Simulation summary

When orthorhombic Li2MgBr4 [Cmmm] (+2.25% shear, axes [100] and [001]) is calculated with HSE06+BSE, the index of refraction n at a wavelength of 589 nm accounting for electron-hole attraction is 2.027.
When W3Mo [Pm-3n] is calculated with DFT-PBEsol, the EPC constant λ is 0.278 and the electron mean free path at room temperature is 10.16 nm.
We ran optPBE-vdW on monoclinic Sc2CrN3 [C2/m] and found that its maximum site-projected spin moment is 2.583 μ_B.
When trigonal Al2BP3 [P3m1] is calculated with PET-OMat-S (machine-learned potential), the Tr(κ_L)/3 at room temperature is 29.28 W m-1 K-1, the lattice contribution to the thermal conductivity normal to the c axis at room temperature is 28.28 W m-1 K-1, the c-axis κ_lat at room temperature is 31.29 W m-1 K-1 and the directionally averaged lattice thermal conductivity at room temperature without isotope scattering is 29.38 W m-1 K-1.
We ran DFT-r2SCAN on orthorhombic BaCo2Sb2 [Fmmm] and found that its magnetization M is 0.42 Bohr magnetons per atom.
We ran DFT-r2SCAN on hcp titanium (uniaxial [11-20] strain of -1%) and found that its near-Fermi-level density of states (DOS, window half-width ≈ 0.2 eV) is 0.937 states/eV per atom, its average Fermi velocity is 3.093 10⁵ m/s, its E_strain is 0.835 meV atom⁻¹ and its uniaxial stress (tension positive) is -1.446 GPa.
We ran PET-OMAD-S (machine-learned potential) on trigonal BaSrSeSO8 [P3m1] (+1% isotropic strain within the (10-10) plane) and found that its volume is 17.9 Å3/atom.
When tetragonal SmIr2Sn2 [I4/mmm] is calculated with DFT-r2SCAN, the transverse sound velocity v_t of the polycrystalline aggregate is 2.095 km/s and the θ_D from elastic constants is 249.0 K.
We ran DFT-HSE06 on hexagonal Na2LiSb [P6_3/mmc] and found that its calculated energy gap is 1.31 eV.
In the lab, GaAs (F-43m) shows a volume of 22.59 Å³/atom (diffraction). We ran AFQMC on GaAs (gallium(III) arsenide) and found that its volume is 22.6 Å3/atom.
We ran DFT-HSE06 on monoclinic WNi2Pd2 [Cm] and found that its calculated energy gap is 0.00 eV.
We ran DFT (LDA) on antiperovskite Lu3AlC and found that its near-Fermi-level density of states (DOS, window half-width ≈ 0.2 eV) is 0.256 states/eV per atom.
We ran DFT-r2SCAN on cubic MgYRhCu [F-43m] and found that its mass density is 6.479 g/cm3, its avg. NN distance r_NN is 2.855 angstrom, its unit-cell parameter a is 6.594 angstrom and its average of the 8 shortest interatomic distances from the Rh site is 2.855 angstrom.
When tetragonal CuInSiSe4 [I-4] (cell parameters taken from CuGaSiSe4) is calculated with OFR2, the calculated energy gap is 1.37 eV.
We ran BEEF-vdW on tetragonal Cr3WCu4Al4 [I4mm] and found that its near-Fermi-level density of states (DOS, window half-width ≈ 0.4 eV) is 0.481 states/eV per atom and its CrCuAl–WCuAl mixing energy (P4/nmm endmembers as reference) is 11.80 meV atom⁻¹.
When tetragonal Sr2Ag2MgO2Se2 [I4/mmm] is calculated with MACE-MPA-0+D3(BJ) (machine-learned potential) (remark: without LO-TO splitting), the top zone-centre optical mode is 530 cm-1.
When monoclinic Ag2HgSiSe3Te [Cm] (-0.75% isotropic strain within the (001) plane) is calculated with DFT-r2SCAN, the longest center-to-vertex distance in the Se coordination polyhedron is 2.760 angstrom and the relative change in the (001) interplanar spacing is 1.011 %.
When tetragonal MoTaN [P4/nmm] is calculated with mBEEF, the near-Fermi-level density of states (DOS, window half-width ≈ 0.2 eV) is 0.444 states/eV per atom.
We ran PET-OMat-S (machine-learned potential) on cubic VCoSi [F-43m] and found that its bulk modulus is 191 GPa.
We ran vdW-DF3-opt1 on orthorhombic SnZn3Se2Te2 [Amm2] and found that its E_f is -0.39 eV/atom.
When tetragonal In3AuBi4 [I-42m] (cell parameters taken from In3AuSb4) is calculated with DFT-PBEsol, the near-Fermi-level density of states (DOS, window half-width ≈ 0.2 eV) is 0.458 states/eV per atom.
When rhombohedral Sr6Ca2N4Se [R3m] (-0.8% isotropic strain within the (0001) plane) is calculated with DFT-HSE06 (remark: without LO-TO splitting), the top zone-centre optical mode is 455 cm-1.
We ran DFT-r2SCAN on orthorhombic TiMoGe [Pmm2] and found that its volume is 15.6 Å3/atom.
When tetragonal Zr2PdBi3 [P-4m2] is calculated with DFT-HSE06, the near-Fermi-level density of states (DOS, window half-width ≈ 0.2 eV) is 0.445 states/eV per atom.